crystal  symmetry  system  functional  remark  highest zone-center phonon frequency [cm-1]  experiment
ε-FeSi  P213  -1% uniaxial strain along [001]  SevenNet-0 (machine-learned potential)  without LO-TO splitting  404  unstrained FeSi (cubic B20, P213): highest zone-centre phonon 436 cm⁻¹ (Raman scattering)
cuprite (Cu2O)  -  (001) in-plane biaxial strain of +0.75%  PBEsol  without LO-TO splitting  655  unstrained Cu2O (Pn-3m): highest zone-centre phonon 79 meV (Γ4- (Γ15-) mode)